CuNiAl (P3m1) was studied in EAM (force field) (remark: without LO-TO splitting), where its highest-frequency Γ mode without LO–TO splitting equals 300 cm^-1.
triclinic AuSe2Br6 (P-1) (external pressure of 3 GPa) was studied in r2SCAN+D3(BJ), where its volume equals 26.8 Å³/atom.
Within LDA, rhombohedral TaNb3Fe8 (R3m) (moments aligned ferromagnetically) is found to have a density of states within about 0.4 eV of the Fermi energy of 1.410 states/eV per atom, a near-E_F spin polarization of -8.14 % and a largest atomic spin magnetic moment of 1.459 Bohr magnetons.
Within PBEsol, rhombohedral Ag3TaS3Te (R3m) is found to have a volume of 27.2 Å³/atom.
Within CHGNet 0.3.0 (machine-learned potential), CuPt-ordered Ga2PAs (external pressure of 0.5 GPa) (remark: without LO-TO splitting) is found to have a highest-frequency Γ mode without LO–TO splitting of 244 cm^-1.
triclinic C6H8N3O5Re (P-1) (external pressure of 2 GPa) was studied in DD-r2SCANH, where its computed bandgap energy equals 5.58 eV.
trigonal CoIr2In3 (P-3m1) was studied in PBEsol, where its bulk modulus B equals 177 GPa.
Within r²SCAN, orthorhombic Pb3SnSeTe2S (Pmm2) (+1.6% isotropic strain within the (001) plane) is found to have an energy relative to the unstrained structure of 4.473 meV/atom and an average of the two in-plane principal stresses (tension taken as positive) of 1.395 GPa.
orthorhombic Cd5S3Se2 (Immm) was studied in vdW-DF-cx, where its density of states within about 0.2 eV of the Fermi energy equals 0.198 states/eV per atom.
cubic AlSb (Pa-3) was studied in WC, where its volume equals 26.9 Å³/atom. In the lab, AlSb (F-43m) shows a volume of 28.86 Å³/atom (diffraction).
Within HSE06, hexagonal MnRhP (P-62m) is found to have a density of states within about 0.2 eV of the Fermi energy of 0.357 states/eV per atom, a near-E_F spin polarization of -33.38 % and a largest atomic spin magnetic moment of 4.204 Bohr magnetons.
orthorhombic TiNbRh2Cu (Ama2) (at the lattice parameters of TiNbCo2Cu) was studied in r2SCAN+rVV10, where its computed bandgap energy equals 0.00 eV.
tetragonal ScIrCo2 (P4/mmm) (at the lattice parameters of ScIrRh2) was studied in PBEsol+SOC, where its density of states within about 0.2 eV of the Fermi energy equals 1.508 states/eV per atom, its largest atomic spin magnetic moment equals 1.469 Bohr magnetons and its largest single-atom μ_orb (magnitude) equals 0.110 Bohr magnetons.
Within PET-OMAD-S (machine-learned potential), tetragonal PdPtLiZn (I4/mmm) (at the lattice parameters of PdPtAuZn) is found to have a Voigt–Reuss–Hill shear modulus of 33.41 GPa, a VRH Young's modulus of 85.17 GPa, a second-order elastic constant C11 of 132.2 GPa, a second-order elastic constant C12 of 48.40 GPa, a second-order elastic constant C13 of 54.37 GPa and a second-order elastic constant C33 of 55.44 GPa.
cubic KHgH3 (Pm-3m) was studied in HSE06, where its volume equals 13.7 Å³/atom.
beta-USi2 was studied in r²SCAN (remark: doubtful: the cell isn't fully relaxed), where its density of states within about 0.2 eV of the Fermi energy equals 1.193 states/eV per atom, its average Fermi velocity equals 2.143 10⁵ m/s, its near-E_F spin polarization equals 56.43 % and its largest atomic spin magnetic moment equals 2.010 Bohr magnetons.